When Al2 Ni1 Ru1 (space group P4/mmm) (biaxially strained by +3% in the (001) plane) is calculated with PBE, the mean density of states in a window of roughly ±0.2 eV centred on EF is 0.353 states/eV per atom, the Fermi velocity averaged over the Fermi surface is 5.285 10⁵ m/s, the E_strained − E_unstrained is 21.68 meV atom⁻¹ and the average of the two in-plane principal stresses (tension taken as positive) is 9.030 GPa. In experiments on CoSi (P213), the bulk modulus is 207 GPa. We ran GFN1-xTB (tight binding) on B20 CoSi (space group P213) and found that its bulk modulus B is 194 GPa. When Hf5AlSiC3 (space group R3m) (+2% biaxial strain in the (0001) plane, other dimensions held) is calculated with PBEsol, the ⟨dNN⟩ is 2.403 Å, the minimum first-shell distance around Al is 3.019 Å and the longest Al–neighbour distance in the first coordination sphere is 3.322 Å. When Mg6 S3 Se1 Te2 (space group P3m1) is calculated with PET-OMat-S (machine-learned potential), the shear modulus (VRH average) is 14.42 GPa, the Young's modulus (Voigt–Reuss–Hill average) is 38.94 GPa, the elastic constant C11 is 64.65 GPa, the elastic constant C12 is 34.58 GPa, the elastic constant C13 is 29.28 GPa and the elastic constant C33 is 74.46 GPa. We ran r2SCANh on ordered Sn0.5Si0.5O2 (space group Cmmm) (-3% biaxial strain parallel to (001), zero out-of-plane strain) and found that its computed smallest valence-to-conduction band gap at the same k-point is 4.687 eV. We ran PBEsol on Co1 Si1 V1 (space group F-43m) (biaxially strained by +2% in the (001) plane) and found that its computed smallest valence-to-conduction band gap at the same k-point is 0.844 eV. We ran TPSS on Mo1 N3 Ti2 (space group P-3m1) (at a pressure of 4.5 GPa) and found that its mean density of states in a window of roughly ±0.2 eV centred on EF is 0.484 states/eV per atom. When In1 O7 Sc1 Si2 (space group C2) (at a pressure of 3 GPa) is calculated with optB88-vdW, the orientationally averaged effective hole mass (harmonic average) is 2.250 mₑ. We ran PBE on Ni1 Pt3 Si4 (space group Pm) (biaxially strained by -1% in the (001) plane) and found that its average volume per atom is 14.5 A^3/atom. When Mg1 O7 Si2 Sn1 (space group C2) is calculated with LAK (remark: doubtful: it includes the strain energy of another functional's geometry), the ΔHf is -2.79 eV/atom. When Be (P63/mmc) is measured, the shear modulus is 144.8 GPa, the Poisson's ratio is 0.05 (293 K) and the longitudinal speed of sound is 12.5 km/s. When Be (phase not stated) is measured, the Young's modulus is 293 GPa (150 K). When Be (space group Fm-3m) is calculated with PBEsol, the mean density of states in a window of roughly ±0.2 eV centred on EF is 0.090 states/eV per atom, the shear modulus (VRH average) is 112.6 GPa, the Young's modulus (Voigt–Reuss–Hill average) is 258.0 GPa, the energy relative to hcp is 81.43 meV atom⁻¹, the Poisson's ratio (Voigt–Reuss–Hill average) is 0.146 and the longitudinal wave velocity of the polycrystalline aggregate is 11.90 km s⁻¹. As measured, unstrained SiC (8-layer polytype, P63mc) has a volume of 10.34 Å³/atom (diffraction). We ran PBEsol on 8H-SiC (space group P63mc) (+3% biaxial strain in the (0001) plane) and found that its average volume per atom is 10.9 A^3/atom.